Simulation summary

Calculations on zinc-blende SiGe [F-43m] with r2SCAN yield a length of lattice vector a of 5.544 Å.
Calculations on a Bi-on-Sn substitution in ordered Sn$_{0.25}$Si$_{0.75}$C [R3m] (1/4 substitution) with PBE yield a length of lattice vector a of 3.228 Å, a lattice constant c of 32.09 Å, an avg. dopant–NN distance (4 neighbors) of 2.210 Å and a change in cell volume per atom of 1.119 %.
Calculations on C substituting for N in willemite-II Si3N4 [I-43d] (12.5% C) with PBE yield a length of lattice vector a of 6.559 Å, an avg. dopant–NN distance (3 neighbors) of 1.830 Å and a change in cell volume per atom of 2.252 %.
With PBEsol, we obtain for ordered Hf$_{0.4}$Zr$_{0.6}$N [R-3m] a length of lattice vector a of 3.202 Å and a lattice constant c of 39.30 Å.
Experimentally, Pd5InAs (P4/mmm) has a = 3.966, c = 6.931 Å (tetragonal). With PBEsol, we obtain for Pd$_5$InAs [P4/mmm] a length of lattice vector a of 3.988 Å and a lattice constant c of 6.967 Å.
Calculations on SiGe$_3$N$_4$O$_2$ [P1] with PBE yield a length of lattice vector a of 5.103 Å, a unit-cell edge length b of 5.474 Å and a lattice constant c of 5.481 Å.
In the lab, Mo3Ga (Pm-3n) shows a = 4.944 Å (A15). Calculations on A15 Mo3Ga [Pm-3n] with r2SCAN yield a length of lattice vector a of 4.942 Å.
With PBE, we obtain for a Cu-on-Mg substitution in MgCdSTe [P3m1] (+1% biaxial strain in the (0001) plane (indexed on the ordered cell), 1 in 9) a length of lattice vector a of 4.427 Å, a lattice constant c of 7.070 Å, an avg. dopant–NN distance (4 neighbors) of 2.537 Å and a change in cell volume per atom of -0.356 %.
Calculations on a F-on-O substitution (next to 3 In and 1 Mg) in MgCdIn$_4$O$_8$ [F-43m] (F doping level: 6.25%) with PBEsol yield a length of lattice vector a of 9.148 Å, an avg. dopant–NN distance (4 neighbors) of 2.369 Å and a change in cell volume per atom of 1.960 %.
Calculations on SnSSe [Cm] with PBE+D3(BJ) yield a length of lattice vector a of 13.52 Å, a unit-cell edge length b of 3.753 Å and a lattice constant c of 8.748 Å.
Calculations on Ge substituting for P in Ca3PCl3 [Pm-3m] (1 in 4) with PBE yield a length of lattice vector a of 5.743 Å, an avg. dopant–NN distance (6 neighbors) of 2.923 Å and a change in cell volume per atom of 1.564 %.
In experiments on Ag (P63/mmc), a = 2.93, c = 4.79 Å (diffraction). In experiments on Ag (phase not stated), the density is 10.5 g/cm³ (293 K, cubic). Calculations on hcp metallic silver with r2SCAN yield a length of lattice vector a of 2.888 Å, a lattice constant c of 4.797 Å, a theoretical density of 10.34 g/cc, an avg. NN distance r$_{NN}$ of 2.888 Å and a minimum interatomic distance of 2.888 Å.
With PBEsol, we obtain for a Ga-on-Si substitution (site 7 of 8) in Si$_4$GeC [Pm] (1/24 substitution) a length of lattice vector a of 7.461 Å, a unit-cell edge length b of 3.201 Å, a lattice constant c of 8.482 Å, a ⟨d$_{NN}$⟩ at the dopant site of 2.038 Å and a change in cell volume per atom of 0.823 %.
Calculations on a P-on-C substitution (site 4 of 7) in SnSi$_6$C$_7$ [R3m] (P doping level: 14.3%) with PBEsol yield a length of lattice vector a of 3.196 Å, a lattice constant c of 56.80 Å, an avg. dopant–NN distance (4 neighbors) of 2.211 Å and a change in cell volume per atom of 7.781 %.
Calculations on a Ni-on-Co substitution (next to 12 Co) in Co$_3$Cu [P-6m2] (Ni doping level: 16.7%) with PBE yield a length of lattice vector a of 2.499 Å, a lattice constant c of 8.251 Å, an avg. dopant–NN distance (12 neighbors) of 2.484 Å and a change in cell volume per atom of 0.177 %.
With PBEsol, we obtain for InAl$_2$Sb$_3$ [I-4m2] a length of lattice vector a of 4.446 Å and a lattice constant c of 18.81 Å.